Simulation summary

| formula | space group | case | method | remark | result | experiment |
|---|---|---|---|---|---|---|
| niobium tin sulfide (NbSnS₂) | P6₃/mmc | - | PBEsol | doubtful | electronic density of states near the Fermi level (within about 0.4 eV) 0.341 states/eV per atom | - |
| Cd₅HgS₃TeSe₂ | Pm | - | HSE06 | - | theoretical bandgap energy 0.92 eV | - |
| 1T-TaSe₂ | - | ultrathin sheet, 1 layer thick | optB88-vdW | - | heat of formation -0.74 eV atom⁻¹ | - |
| cobalt nickel silicide (Co₃Ni₂Si₁₀) | C2/m | - | MACE-MPA-0 (machine-learned potential) | - | volume per atom 13.1 A^3/atom | - |
| Mg₂BrCl₃ | - | ultrathin sheet | PBEsol | - | electron affinity 3.05 eV | - |
| MgLu | P-6m2 | - | PET-MAD-S 1.6 (machine-learned potential) | - | volume per atom 26.1 A^3/atom | MgLu (Pm-3m): volume 25.89 Å³/atom (diffraction) |
| titanium aluminum oxide (TiAlO₃) | R3c | - | optB86b-vdW | doubtful: it includes the strain energy of another functional's geometry | heat of formation -3.08 eV atom⁻¹ | - |
| cesium palladium bismuth arsenide (Cs₂PdBiAs) | Amm2 | - | PBE | - | lattice constant a 6.824 angstrom; unit-cell parameter b 7.552 angstrom; cell parameter along the c axis 15.41 angstrom; volumetric mass density 5.488 g/cm³; average distance from each atom to its closest neighbor 3.020 angstrom; average distance from Cs to its 2 nearest neighbors 3.676 angstrom | - |
| yttrium scandium indium nitride (Y₂ScInN₄) | P4mm | - | SCAN | - | theoretical widest band gap in the vicinity of the Fermi level 0.818 eV; theoretical highest occupied to lowest unoccupied eigenvalue gap 0.818 eV | - |
| niobium nitride (NbN) | I4₁md | (110)-oriented surface, d_slab = 7.2 Å | PET-OMat-S (machine-learned potential) | - | specific surface energy 2.57 J m⁻² | - |
| GeSi₃ | P3m1 | Mg-on-Si substitution (next to 1 Ge and 3 Si), 1 in every 27 substituted | r2SCAN | doubtful | substitution energy 1.86 eV | - |
| chalcopyrite AgGaS2 | I-42d | (110) surface, 10.0 Å film | rev-vdW-DF2 | doubtful: it includes the strain energy of another functional's geometry | specific surface energy 0.52 J m⁻² | - |
| SnSiGe2 | R3m | - | PET-OMat-S (machine-learned potential) | - | volume per atom 25.8 A^3/atom | - |
| L10 NiFe | P4/mmm | (110) surface, 8.8 Å film | PBE | - | electronic density of states near the Fermi level (within about 0.2 eV) 0.853 states/eV per atom; spin polarisation of the electronic states near the Fermi level -57.61 %; maximum site-projected spin moment 2.917 Bohr magnetons | - |
| Ba2ZrTiO6 | Fm-3m | - | MACE-MPA-0 (machine-learned potential) | - | volume per atom 14.2 A^3/atom | - |
| AuCuO₄F₂ | C2 | ultrathin sheet, 1 layer thick | PBE+D3(BJ) | - | average distance from each atom to its closest neighbor 1.631 angstrom; thickness d from the bottommost to the topmost atom 2.129 angstrom; lattice constant a 3.801 angstrom; unit-cell parameter b 6.676 angstrom | - |
| (100)-oriented B19 WIr surface | - | d_slab = 11.1 Å | LDA | - | electron work function 4.85 eV | - |
| lithium sulfide (Li₂S) | I4/mmm | neutral Li vacancy, (001)-oriented, in-plane biaxial strain of -1%, supercell size 48 atoms | PBEsol | - | average nearest-neighbor outward relaxation at the defect site 0.114 angstrom; maximum host-atom displacement Δr_max 0.172 angstrom | - |
| Sb2Se3 | Pnma | sheet, 2 layers | PBE+D3(BJ) | - | energy of cleavage 0.55 J m⁻² | - |
| MgSn5O6 | Pmm2 | - | rVV10 | - | Hill-averaged shear modulus G_H 19.87 GPa; aggregate Young's modulus Y (VRH) 50.01 GPa; ν (Hill average) 0.258 | - |
| La2O3 | C2/m | Cl substituting for O (4-fold site), under -2.4% of biaxial strain in the (10-10) plane, 1 in 24 | LDA | - | lattice constant a 7.151 angstrom; unit-cell parameter b 3.792 angstrom; cell parameter along the c axis 5.806 angstrom; ⟨d⟩ from the doped site to its 4 NNs 2.724 angstrom; ΔV_atom/V_atom 3.342 % | - |
| Ta4InTe4Se4 | F-43m | (001) surface, 5.6 Å film | PBEsol | doubtful: it includes the strain energy of another functional's geometry | specific surface energy 0.44 J m⁻² | - |
| PdNi | R-3m | (11-20) surface, 6.6 Å film | PBEsol | - | electron work function 4.63 eV | - |
| HgZnSeTe | P3m1 | (11-20) surface, 6.4 Å film | r2SCAN | - | average distance from each atom to its closest neighbor 2.537 angstrom; z_max − z_min of the slab's atomic positions 5.038 angstrom; shortest interatomic distance d_min 2.403 angstrom | - |